Calculated properties

Li₂O (Fm-3m), +1.6% biaxial strain in the (110) plane | PBEsol | softest optical mode frequency at q = 0 (negative if unstable): 402.6 cm-1 | mean electronic dielectric constant ε_∞: 2.953 | directionally averaged long-wavelength refractive index: 1.718 [experimental value: unstrained Li2O (Fm-3m): electronic permittivity = 2.68 (infrared reflectivity); unstrained Li2O (cubic, Fm-3m): refractive index = 1.644 (at 589 nm, 298 K)]
L12 VRh₃, -2.4% uniaxial strain along [001] | PBEsol | softest optical mode frequency at q = 0 (negative if unstable): 132.4 cm-1
In₂BAlSb₂P₂ (P1) | PET-OMat-S (machine-learned potential) | softest optical mode frequency at q = 0 (negative if unstable): 64.15 cm-1
MgPd₅Te (P4/mmm) | PBEsol | softest optical mode frequency at q = 0 (negative if unstable): 94.94 cm-1 | phonon-induced electrical resistivity parallel to the basal plane at 300 K: 22.28 μΩ·cm | phonon-limited resistivity along the c axis at 300 K: 12.29 μΩ·cm | λ: 0.143 | mean free path of electrons at 300 K: 18.30 nm
NbW₃Ru₂C₃ (P3m1) | PBEsol | softest optical mode frequency at q = 0 (negative if unstable): 42.82 cm-1
RbK₂ReO₄ (I-4), -1.6% biaxial strain in the (001) plane | HSE06 | softest optical mode frequency at q = 0 (negative if unstable): 67.14 cm-1
FeIr7 (Fm-3m), at 5 GPa | HISS (remark: not the ground state) | softest optical mode frequency at q = 0 (negative if unstable): 108.6 cm-1
SnHgS₂ (P3m1) | PBEsol (remark: doubtful: it relaxed to a cell whose proportions differ from the given one's by over 8%) | softest optical mode frequency at q = 0 (negative if unstable): 18.90 cm-1